monoclinic sodium hexafluorovanadate(III) was studied in r²SCAN+U, where its atomic volume equals 12.3 Å^3/atom. Measurements on it find a volume of 12.56 Å³/atom (diffraction). Within r²SCAN+rVV10, LaLuSeS2 [Cmc21] is found to have an atomic volume of 24.3 Å^3/atom. Within DFT (r2SCAN), IrGe4 (iridium germanide) [No. 152] is found to have an atomic volume of 17.5 Å^3/atom. ordered Sr0.5Ca0.5HfO3 [No. 44] was studied in PBE0, where its atomic volume equals 13.3 Å^3/atom.